AlBAs₂ (R3m), +3% [0001] uniaxial strain, lateral dimensions fixed by PET-OMAD-S (machine-learned potential) (remark: without LO-TO splitting) -> highest optical phonon frequency at Γ 589 cm^-1
Li₂CuAs (lithium copper arsenide) (Fm3̄m) by LDA (remark: without LO-TO splitting) -> highest optical phonon frequency at Γ 406 cm^-1
marcasite-type RuAs2 (Pnnm), +0.75% uniaxial strain along [010] by r2SCAN (remark: without LO-TO splitting) -> highest optical phonon frequency at Γ 299 cm^-1
LaLuV₂O₈ (lanthanum lutetium vanadium oxide) (I4̄m2) by PET-MAD-S 1.6 (machine-learned potential) (remark: without LO-TO splitting) -> highest optical phonon frequency at Γ 865 cm^-1
ordered Si₀.₅Ge₀.₂₅Sn₀.₂₅ (P3m1) by r2SCAN (remark: without LO-TO splitting) -> highest optical phonon frequency at Γ 457 cm^-1
YInAlSb₃ (yttrium indium aluminum antimonide) (I4mm) by PET-OMAD-S (machine-learned potential) (remark: without LO-TO splitting) -> highest optical phonon frequency at Γ 196 cm^-1
ordered Si₀.₂₅Ge₀.₇₅ (P6̄m2), +2% [11̄00] uniaxial strain, lateral dimensions fixed by GFN1-xTB (tight binding) (remark: without LO-TO splitting) -> highest optical phonon frequency at Γ 356 cm^-1
ordered Ge₀.₇₅Si₀.₂₅O₂ (P2), +1.5% axial strain in the [100] direction by PBE (remark: without LO-TO splitting) -> highest optical phonon frequency at Γ 777 cm^-1
breithauptite (NiSb) (P6₃/mmc), -1% axial strain in the [0001] direction by PBEsol (remark: without LO-TO splitting) -> highest optical phonon frequency at Γ 273 cm^-1
ordered Hg₀.₅Cd₀.₅S (P4/mmm) by PBE (remark: without LO-TO splitting) -> highest optical phonon frequency at Γ 244 cm^-1
ThPd₂H₂ (thorium palladium hydride) (P6/mmm) by PBEsol (remark: without LO-TO splitting) -> highest optical phonon frequency at Γ 1362 cm^-1
rhombohedral Sb (R3̄m), -1.5% equibiaxial strain in (0001) by PBE (remark: without LO-TO splitting) -> highest optical phonon frequency at Γ 153 cm^-1; vs experimental value: Sb (R-3m): highest zone-centre phonon = 150 cm⁻¹ (at room temperature, by Raman spectroscopy, on crystalline antimony of 99.999% purity)
SnCoNb half-Heusler by PBEsol (remark: without LO-TO splitting) -> highest optical phonon frequency at Γ 259 cm^-1
Cd₃SeTe₂ (Imm2) by PET-MAD-S 1.6 (machine-learned potential) (remark: without LO-TO splitting) -> highest optical phonon frequency at Γ 172 cm^-1
Ta₂Si₆CGe₇ (P3m1) by PET-OMat-S (machine-learned potential) (remark: without LO-TO splitting) -> highest optical phonon frequency at Γ 692 cm^-1
ordered In₀.₅Ga₀.₅S, sheet, isotropic in-plane strain of +2% by r2SCAN (remark: without LO-TO splitting) -> highest optical phonon frequency at Γ 320 cm^-1
fluorite-type CoSi₂ (Fm3̄m) by PET-OMat-S (machine-learned potential) (remark: without LO-TO splitting) -> highest optical phonon frequency at Γ 342 cm^-1
ZrSiO₄ (F4̄3m), -1.5% equibiaxial strain in (110) by LDA (remark: without LO-TO splitting) -> highest optical phonon frequency at Γ 1076 cm^-1; vs experimental value: unstrained ZrSiO4 (zircon, tetragonal, I41/amd): highest zone-centre phonon = 1008 cm⁻¹ (Raman spectroscopy)
SrC₂-II (C2/c), -1% axial strain in the [001] direction by PBE (remark: without LO-TO splitting) -> highest optical phonon frequency at Γ 1867 cm^-1; vs experimental value: unstrained SrC2 (I4/mmm): highest zone-centre phonon = 1850 cm⁻¹ (powder)
GeSi11 (Cm) by GFN1-xTB (tight binding) (remark: without LO-TO splitting) -> highest optical phonon frequency at Γ 442 cm^-1
MgPbSe₂ (magnesium lead selenide) (P3m1) by vdW-DF2 (remark: without LO-TO splitting) -> highest optical phonon frequency at Γ 247 cm^-1
PtS (P42/mmc), +1.5% biaxial strain in the (001) plane by PBEsol (remark: without LO-TO splitting) -> highest optical phonon frequency at Γ 473 cm^-1
SnTe₂ (tin telluride), sheet by PBE (remark: without LO-TO splitting) -> highest optical phonon frequency at Γ 173 cm^-1
Ca₂ZrTiO₆ (calcium zirconium titanium oxide) (P4mm) by rigid-ion Morse (force field) (remark: doubtful: it relaxed to a cell whose proportions differ from the given one's by over 8%; without LO-TO splitting) -> highest optical phonon frequency at Γ 1045 cm^-1
NaInSe₂ (sodium indium selenide) (R3̄m) by PBEsol (remark: without LO-TO splitting) -> highest optical phonon frequency at Γ 201 cm^-1
Cu2V4O11 (C2/m) by SevenNet-0+D3(BJ) (machine-learned potential) (remark: without LO-TO splitting) -> highest optical phonon frequency at Γ 952 cm^-1
GeZn2O3 (P3m1) by MACE-MPA-0 (machine-learned potential) (remark: without LO-TO splitting) -> highest optical phonon frequency at Γ 544 cm^-1
TaPF (P3m1) by LDA (remark: without LO-TO splitting) -> highest optical phonon frequency at Γ 407 cm^-1
CsI (Fm-3m), +3% biaxial strain in the (001) plane, other dimensions held by MACE-MPA-0 (machine-learned potential) (remark: without LO-TO splitting) -> highest optical phonon frequency at Γ 66 cm^-1; vs experimental value: unstrained CsI (Pm-3m): highest zone-centre phonon = 63.7 cm⁻¹ (give or take 1.7)
ordered InSe₀.₅S₀.₅ (P6₃mc), at 2 gigapascals by PET-OMat-S+D3(BJ) (machine-learned potential) (remark: without LO-TO splitting) -> highest optical phonon frequency at Γ 283 cm^-1
InGaAl₂N₄ (indium gallium aluminum nitride) (P3m1), +1% axial strain in the [0001] direction by PBE (remark: without LO-TO splitting) -> highest optical phonon frequency at Γ 773 cm^-1
thortveitite-type Mg₂As₂O₇, +3% equibiaxial strain in (010) by PET-OMat-S (machine-learned potential) (remark: without LO-TO splitting) -> highest optical phonon frequency at Γ 906 cm^-1; vs experimental value: unstrained Mg2As2O7 (C2/m): highest zone-centre phonon = 1006 cm⁻¹ (powder, highest infrared absorption maximum)